Within r²SCAN, monoclinic BaZnGaF7 (space group P21/c) (remark: without LO-TO splitting) is found to have a highest phonon wavenumber at q = 0 (without LO–TO splitting) of 557 cm^-1.
Within r2SCAN+rVV10, orthorhombic BaMgTe2 (space group Pnma) (remark: without LO-TO splitting) is found to have a highest phonon wavenumber at q = 0 (without LO–TO splitting) of 282 cm^-1.
Na2S2O7 (space group P-1) was studied in r²SCAN (remark: without LO-TO splitting), where its highest phonon wavenumber at q = 0 (without LO–TO splitting) equals 1299 cm^-1.
Within r²SCAN, monoclinic Ba3Y2MoO9 (space group C2/c) (remark: without LO-TO splitting) is found to have a highest phonon wavenumber at q = 0 (without LO–TO splitting) of 782 cm^-1.
tetragonal Ca11Si4O18S (space group I4/mmm) was studied in r²SCAN (remark: has imaginary modes; without LO-TO splitting), where its highest phonon wavenumber at q = 0 (without LO–TO splitting) equals 969 cm^-1.
monoclinic InTeBr (space group P21/c) was studied in r2SCAN+rVV10 (remark: without LO-TO splitting), where its highest phonon wavenumber at q = 0 (without LO–TO splitting) equals 213 cm^-1.
Within r²SCAN, monoclinic CsRb3Mg2Pb2 (space group Pm) (remark: without LO-TO splitting) is found to have a highest phonon wavenumber at q = 0 (without LO–TO splitting) of 282 cm^-1.
NbIr (space group P4/mmm) was studied in r²SCAN (remark: has imaginary modes; without LO-TO splitting), where its highest phonon wavenumber at q = 0 (without LO–TO splitting) equals 206 cm^-1.
Within r²SCAN, cubic Cu3CrSe4 (space group P-43m) (remark: without LO-TO splitting) is found to have a highest phonon wavenumber at q = 0 (without LO–TO splitting) of 323 cm^-1.
Within r2SCAN+U, orthorhombic Y2BiFeO7 (space group Imma) (remark: has imaginary modes; without LO-TO splitting) is found to have a highest phonon wavenumber at q = 0 (without LO–TO splitting) of 683 cm^-1.
thiospinel Co2FeS4 was studied in r²SCAN (remark: without LO-TO splitting), where its highest phonon wavenumber at q = 0 (without LO–TO splitting) equals 387 cm^-1.
inverse weberite MnGaF5·2H2O was studied in r2SCAN+U (remark: without LO-TO splitting), where its highest phonon wavenumber at q = 0 (without LO–TO splitting) equals 3628 cm^-1.
Within r2SCAN+rVV10, monoclinic tin(II) methylphosphonate (space group P21/c) (remark: without LO-TO splitting) is found to have a highest phonon wavenumber at q = 0 (without LO–TO splitting) of 3118 cm^-1.
Within r²SCAN, monoclinic CaZn2F6 (space group C2/m) (remark: without LO-TO splitting) is found to have a highest phonon wavenumber at q = 0 (without LO–TO splitting) of 491 cm^-1.
Within r²SCAN, trigonal Pb3Zn3WO6(PO4)2 (space group P321) (remark: without LO-TO splitting) is found to have a highest phonon wavenumber at q = 0 (without LO–TO splitting) of 1067 cm^-1.
Within r²SCAN, DyRh4B4 (space group P42/nmc) (remark: without LO-TO splitting) is found to have a highest phonon wavenumber at q = 0 (without LO–TO splitting) of 758 cm^-1.
Within r2SCAN+rVV10, rhombohedral BaPb2(CO3)2F2 (space group R-3m) (remark: without LO-TO splitting) is found to have a highest phonon wavenumber at q = 0 (without LO–TO splitting) of 1444 cm^-1.
Within r2SCAN+U, Ca2FeAl2Si3O12(OH) (space group P21/m) (remark: without LO-TO splitting) is found to have a highest phonon wavenumber at q = 0 (without LO–TO splitting) of 3544 cm^-1.
YNbN2 (space group P63/mmc) was studied in r²SCAN (remark: without LO-TO splitting), where its highest phonon wavenumber at q = 0 (without LO–TO splitting) equals 672 cm^-1.
Within r²SCAN, triclinic Cu2PdO4 (space group P-1) (remark: without LO-TO splitting) is found to have a highest phonon wavenumber at q = 0 (without LO–TO splitting) of 586 cm^-1.
K4CdCl6 (space group R-3c) was studied in r2SCAN+rVV10 (remark: without LO-TO splitting), where its highest phonon wavenumber at q = 0 (without LO–TO splitting) equals 234 cm^-1.
Within r2SCAN+rVV10, monoclinic C5H10N2O (space group Cc) (remark: without LO-TO splitting) is found to have a highest phonon wavenumber at q = 0 (without LO–TO splitting) of 3371 cm^-1.
Within r²SCAN, trigonal yttrium fluoride (space group P-3c1) (remark: without LO-TO splitting) is found to have a highest phonon wavenumber at q = 0 (without LO–TO splitting) of 486 cm^-1. When YF3 (Pnma) is measured, the highest zone-centre phonon is 514 cm⁻¹ (295 K, polarized Raman).
Within r²SCAN, cubic Er4Ir7Ge6 (space group Im-3m) (remark: without LO-TO splitting) is found to have a highest phonon wavenumber at q = 0 (without LO–TO splitting) of 244 cm^-1.
diamond cubic Si (space group Fd-3m) was studied in r²SCAN (remark: without LO-TO splitting), where its highest phonon wavenumber at q = 0 (without LO–TO splitting) equals 518 cm^-1. When it is measured, the highest zone-centre phonon is 520 cm⁻¹ (Raman scattering).
HgTeO3 (space group P-1) was studied in r²SCAN (remark: without LO-TO splitting), where its highest phonon wavenumber at q = 0 (without LO–TO splitting) equals 726 cm^-1.
Within r²SCAN, monoclinic PbPdSi(P2O7)2 (space group P21/m) (remark: without LO-TO splitting) is found to have a highest phonon wavenumber at q = 0 (without LO–TO splitting) of 1265 cm^-1.
RbTmO2 (space group R-3m) was studied in r²SCAN (remark: without LO-TO splitting), where its highest phonon wavenumber at q = 0 (without LO–TO splitting) equals 497 cm^-1.
cubic CrTaF6 (space group Fm-3m) was studied in r2SCAN+U (remark: has imaginary modes; without LO-TO splitting), where its highest phonon wavenumber at q = 0 (without LO–TO splitting) equals 576 cm^-1.
MoF5 (space group C2/m) was studied in r2SCAN+U+rVV10 (remark: without LO-TO splitting), where its highest phonon wavenumber at q = 0 (without LO–TO splitting) equals 757 cm^-1. In the lab, it shows a highest zone-centre phonon of 762 cm⁻¹ (powder, 298 K, infrared spectroscopy).
Within r2SCAN+rVV10, orthorhombic molybdenum difluoride dioxide (space group Cmcm) (remark: without LO-TO splitting) is found to have a highest phonon wavenumber at q = 0 (without LO–TO splitting) of 904 cm^-1.
Within r²SCAN, monoclinic CaMgGe2O6 (space group C2/c) (remark: without LO-TO splitting) is found to have a highest phonon wavenumber at q = 0 (without LO–TO splitting) of 867 cm^-1.